Simulation summary

[PBEsol+DMFT] Zr6Cr3NiIr2 (Cmmm): maximum long-time d-shell magnetic moment in the paramagnetic phase = 1.247 μ_B, maximum instantaneous local moment of a d shell = 2.345 μ_B, quasiparticle mass enhancement = 1.869
[PET-OMat-S+D3(BJ) (machine-learned potential)] Cd3Se2Te (No. 5): atomic volume = 27 Å^3/atom
[MACE-MPA-0 (machine-learned potential)] AlVO4 (C2/m): Voigt–Reuss–Hill shear modulus = 64.54 GPa, polycrystalline Young's modulus (Hill) = 167.5 GPa, Poisson's ratio (Hill) = 0.297, v_L (polycrystal) = 7.985 km/s, transverse elastic wave velocity in the polycrystal = 4.288 km/s, Debye temperature (elastic) = 637.3 K
[r²SCAN] Mg5PdIn (No. 123): heat of formation = -0.3 eV atom⁻¹
[HSE] Pt4Ag (No. 87) (remark: without LO-TO splitting): highest optical phonon frequency at Γ = 190 cm^-1
[WC] Mg2PbZnSe4 (No. 121): heat of formation = -0.8 eV atom⁻¹
[GGA-PBEsol] Pt2SiGe3 (Pm): heat of formation = -0.4 eV atom⁻¹
[r²SCAN] CuGaS2 (No. 166): atomic volume = 19 Å^3/atom [lab value: CuGaS2 (I-42d): volume = 18.72 Å³/atom (diffraction)]
[GGA-PBEsol] TiHfW2N4 (No. 25): magnetization M = 0.0 μ_B/atom
[PET-OMAD-S (machine-learned potential)] K2NaInI4 (P2/m), +0.75% uniaxial strain along [010]: strain energy per atom = 0.083 meV/atom, axial stress under uniaxial loading (tensile positive) = 0.087 GPa
[r²SCAN+D3(BJ)-ATM] NaZr2N3 (No. 164): relative permittivity ε_r (electronic contribution, averaged over directions) = 7.304, polarization-averaged long-wavelength refractive index = 2.703, birefringence (n_e − n_o) = -0.776
[LDA] RuCuGa2 (No. 225): heat of formation = -0.1 eV atom⁻¹